DFT results

[PBEsol] AsBa2O6Ta (#25): density = 7.392 g/cm³, mean distance to the nearest neighbour = 2.108 Å, lattice constant a = 4.073 Å, lattice constant b = 8.349 Å, lattice constant c = 4.139 Å, mean distance from the As site to its 5 nearest neighbours = 2.064 Å
[PBEsol] CoCu (#123): density = 9.325 g/cm³, mean distance to the nearest neighbour = 2.426 Å
[PBE] Ba2MnO6Sn (#123) (remark: not the ground state): density = 6.765 g/cm³, mean distance to the nearest neighbour = 2.156 Å, lattice constant a = 5.717 Å, lattice constant c = 4.088 Å, mean distance from the Sn site to its 6 nearest neighbours = 2.082 Å
[PBEsol] AlAs5Ga7Sb3 (#8): density = 5.228 g/cm³, mean distance to the nearest neighbour = 2.487 Å, lattice constant a = 13.70 Å, lattice constant b = 4.130 Å, lattice constant c = 14.31 Å, β of the conventional cell = 100.0 °
[PBE] MnO4Ti (#65): density = 4.586 g/cm³, mean distance to the nearest neighbour = 1.917 Å, lattice constant a = 6.394 Å, lattice constant b = 6.457 Å, lattice constant c = 2.926 Å, mean distance from the Ti site to its 6 nearest neighbours = 1.963 Å
[r²SCAN+rVV10] romarchite (stannous oxide), relaxed from Cmce form 2: density = 6.518 g/cm³, mean distance to the nearest neighbour = 2.222 Å, lattice constant a = 3.799 Å, lattice constant c = 4.754 Å, shortest distance from Sn to another atom = 2.222 Å; vs experimental value: density = 6.3 g/cm³, a = 3.804, c = 4.826 Å (tetragonal PbO (B10) type)
[PBEsol] C4Si3Zr (#160): density = 3.967 g/cm³, mean distance to the nearest neighbour = 1.924 Å, lattice constant a = 3.176 Å, lattice constant c = 32.13 Å, mean distance from the Zr site to its 4 nearest neighbours = 2.126 Å
[r²SCAN+D3(BJ)] YCl (yttrium monochloride) (#216): density = 3.501 g/cm³, mean distance to the nearest neighbour = 2.676 Å, lattice constant a = 6.179 Å, shortest distance from Y to another atom = 2.676 Å
[PBE] B2 AlRu (Pm-3m): density = 7.846 g/cm³, mean distance to the nearest neighbour = 2.601 Å, lattice constant a = 3.004 Å, mean distance from the Al site to its 8 nearest neighbours = 2.601 Å; vs experimental value: density = 7.95 g/cm³ (B2), a = 2.992 Å (quoted from Fleischer et al.)
[PBEsol] L12 LaTl3: density = 11.34 g/cm³, mean distance to the nearest neighbour = 3.389 Å, lattice constant a = 4.793 Å, mean distance from the Tl site to its 12 nearest neighbours = 3.389 Å; vs experimental value: a = 4.806 Å (experimental value quoted from Gambino et al. 1968)
[PBEsol] Li6PbSc (#166): density = 3.184 g/cm³, mean distance to the nearest neighbour = 2.771 Å, lattice constant a = 4.781 Å, lattice constant c = 23.22 Å, mean distance from the Pb site to its 8 nearest neighbours = 2.858 Å
[PBEsol] L12 NbCo3 (Pm-3m): density = 9.736 g/cm³, mean distance to the nearest neighbour = 2.534 Å, lattice constant a = 3.583 Å, mean distance from the Nb site to its 12 nearest neighbours = 2.534 Å
[PBEsol] Sr2ZrPbO6 (P4/mmm): density = 6.516 g/cm³, mean distance to the nearest neighbour = 2.243 Å, lattice constant a = 4.180 Å, lattice constant c = 8.310 Å, mean distance from the Pb site to its 6 nearest neighbours = 2.099 Å
[PBEsol] Al2B3N4Sb (#8): density = 4.319 g/cm³, mean distance to the nearest neighbour = 1.675 Å, lattice constant a = 8.808 Å, lattice constant b = 2.841 Å, lattice constant c = 8.520 Å, β of the conventional cell = 107.6 °
[rev-vdW-DF2] S6Sn2W (#164): density = 5.340 g/cm³, mean distance to the nearest neighbour = 2.530 Å, lattice constant a = 3.545 Å, lattice constant c = 17.53 Å, mean distance from the W site to its 6 nearest neighbours = 2.478 Å
[PBE] AlGa2P3 (#156): density = 3.442 g/cm³, mean distance to the nearest neighbour = 2.382 Å, lattice constant a = 3.893 Å, lattice constant c = 9.533 Å, mean distance from the P site to its 4 nearest neighbours = 2.384 Å
[PBE] Sn (tin) (#221) (remark: doubtful): density = 6.741 g/cm³; vs experimental value: Sn (white tin (β, body-centred tetragonal), I41/amd): density = 7.3 g/cm³
[PBE] BiCa2O6V (#87): density = 5.423 g/cm³, mean distance to the nearest neighbour = 2.047 Å, lattice constant a = 5.681 Å, lattice constant c = 8.274 Å, mean distance from the Bi site to its 6 nearest neighbours = 2.304 Å
[PBE] tetragonal rutile vanadium dioxide, alternating spin-up and spin-down (101) planes: density = 4.643 g/cm³, mean distance to the nearest neighbour = 1.914 Å; vs experimental value: VO2 (tetragonal, P42/mnm): density = 4.65 g/cm³ (theoretical density)
[PBEsol] Co3Cu3W2 (#38): density = 12.93 g/cm³, mean distance to the nearest neighbour = 2.472 Å, lattice constant a = 4.173 Å, lattice constant b = 5.200 Å, lattice constant c = 8.703 Å, mean distance from the Cu site to its 12 nearest neighbours = 2.555 Å
[LDA] In2O9Si3 (#193): density = 4.487 g/cm³, mean distance to the nearest neighbour = 1.702 Å, lattice constant a = 6.230 Å, lattice constant c = 10.08 Å, mean distance from the In site to its 6 nearest neighbours = 2.200 Å
[PBEsol] CuGaPt (#216): density = 11.76 g/cm³, mean distance to the nearest neighbour = 2.469 Å, lattice constant a = 5.703 Å, mean distance from the Ga site to its 4 nearest neighbours = 2.469 Å
[r²SCAN] cubic germanium monotelluride: density = 6.241 g/cm³, mean distance to the nearest neighbour = 2.987 Å, lattice constant a = 5.973 Å, mean distance from the Te site to its 6 nearest neighbours = 2.987 Å; vs experimental value: density = 6.14 g/cm³ (halite), a = 6.01 Å (β, rock-salt, high-temperature phase, stable above 630-700 K)
[PBE] PbSi4C5 (R3m): density = 5.272 g/cm³, mean distance to the nearest neighbour = 1.915 Å, lattice constant a = 3.218 Å, lattice constant c = 40.00 Å, mean distance from the Pb site to its 4 nearest neighbours = 2.185 Å
[r²SCAN+rVV10] InGaPSb (Cm): density = 5.197 g/cm³, mean distance to the nearest neighbour = 2.494 Å, lattice constant a = 15.74 Å, lattice constant b = 4.213 Å, lattice constant c = 7.323 Å, β of the conventional cell = 117.4 °
[PBE+D3(BJ)] CuSe (copper monoselenide) (#186): density = 5.932 g/cm³, mean distance to the nearest neighbour = 2.343 Å, lattice constant a = 3.732 Å, lattice constant c = 6.615 Å, shortest distance from Cu to another atom = 2.343 Å; vs experimental value: CuSe (klockmannite, P63/mmc): density = 6.12 g/cm³ (from lattice constants, X-ray)
[PBEsol] GeNiSi (#216), under biaxial strain of +2% in the (001) plane: density = 6.141 g/cm³, mean distance to the nearest neighbour = 2.411 Å, shortest distance from Ge to its first shell of neighbours = 2.411 Å, longest distance from Ge to its first shell of neighbours = 2.411 Å, strain normal to the (001) plane = -2.459 %
[PBEsol] Ag2F4Mn (#69): density = 5.690 g/cm³, mean distance to the nearest neighbour = 2.075 Å, lattice constant a = 5.968 Å, lattice constant b = 5.977 Å, lattice constant c = 11.35 Å, mean distance from the Ag site to its 9 nearest neighbours = 2.738 Å
[PBEsol] ZrSe2 (zirconium diselenide) (#14): density = 6.089 g/cm³, mean distance to the nearest neighbour = 2.649 Å, lattice constant a = 6.285 Å, lattice constant b = 6.670 Å, lattice constant c = 6.552 Å, β of the conventional cell = 98.24 °; vs experimental value: ZrSe2 (P-3m1): density = 5.47 g/cm³
[rev-vdW-DF2] MgO2Sn (#6): density = 4.709 g/cm³, mean distance to the nearest neighbour = 2.020 Å, lattice constant a = 3.541 Å, lattice constant b = 3.410 Å, lattice constant c = 5.267 Å, β of the conventional cell = 104.0 °
[PBEsol] TiN (titanium mononitride), under biaxial strain of +3% in the (110) plane: density = 5.297 g/cm³, mean distance to the nearest neighbour = 2.117 Å, shortest distance from Ti to its first shell of neighbours = 2.117 Å, longest distance from Ti to its first shell of neighbours = 2.166 Å, strain normal to the (110) plane = -1.732 %; vs experimental value: unstrained TiN (cubic, Fm-3m): density = 5.4 g/cm³ (293 K)
[PBEsol] ordered Ga0.5Al0.5Sb (#156): density = 4.880 g/cm³, mean distance to the nearest neighbour = 2.656 Å, lattice constant a = 4.328 Å, lattice constant c = 21.41 Å, mean distance from the Sb site to its 4 nearest neighbours = 2.659 Å